| formula | symmetry | case | functional | remark | result | measured |
|---|---|---|---|---|---|---|
| ordered Nb3Mo0.5W1.5 | Amm2, No. 38 | - | r²SCAN | without LO-TO splitting | top zone-centre optical mode 246 cm^-1 | - |
| TiPtNiZn | F222, No. 22 | - | optPBE-vdW | - | V/N 14.0 Å³ per atom | - |
| InGa6P7 | I-4m2, No. 119 | - | PBEsol | - | C13 59.20 GPa; C33 128.3 GPa; C44 61.59 GPa; isotropic Poisson ratio (VRH) 0.251; Vickers hardness (empirical model) 7.373 GPa; aggregate compressional wave velocity V_P 5.864 km/s | - |
| Ga5In3Sb8 | P3m1 | - | r²SCAN | - | V/N 31.2 Å³ per atom | - |
| LuZnPO | R-3m, No. 166 | - | SCAN+rVV10 | - | electron band mass 0.33 m0 | - |
| ordered Zr0.5Ti0.5S2 | P-3m1, No. 164 | under biaxial strain of -1.5% in the (0001) plane | LDA | - | calculated band-gap energy 0.00 eV | - |
| Al3P2Sb | P3m1, No. 156 | ε_[11-20] = -1.6%, uniaxial | PBEsol | - | lowest Γ-point phonon frequency excluding acoustic modes (imaginary reported as negative) 56.76 cm^-1; orientation-averaged phonon thermal conductivity at 300 K 24.77 W/m·K; basal-plane (⊥ c) lattice thermal conductivity at T = 300 K 30.10 W/m·K; phonon thermal conductivity along the c-axis at 300 K 14.12 W/m·K; direction-averaged lattice contribution to the thermal conductivity at 300 K with every element isotopically pure 25.02 W/m·K | - |
| ordered GaP0.8Sb0.2 | I-4m2, No. 119 | - | r²SCAN | - | hole effective mass m_h* harmonically averaged over directions 0.208 m0 | - |
| RuPt5 | C2/m, No. 12 | - | r²SCAN | - | E_form 0.01 eV per atom | - |
| Mg3MnO4 | Pm-3m, No. 221 | - | SevenNet-l3i5 (machine-learned potential) | - | highest Γ-point phonon frequency of the simulation cell 698.3 cm^-1 | - |
| SiSSe | I2_12_12_1, No. 24 | - | r²SCAN | - | elastic-constant Debye temperature T_D 283.4 K | - |
| SRO (SrRuO3) | Imma, No. 74 | - | r²SCAN | - | magnetic moment per atom 0.40 μB per atom | SrRuO3 (orthorhombic perovskite, Pnma): saturation moment per atom = 0.32 μB (single crystal, magnetization) |